First-principles data

crystal & symmetry & functional & formation energy from the elements [eV/atom] & measured \\
\hline
NdB$_{6}$ & Pm-3m & DFT (PBE) & -0.47 & formation enthalpy = -327 kJ/mol (at 298 K) \\
ZrTe3O8 & Ia-3 & RPBE & -1.47 & - \\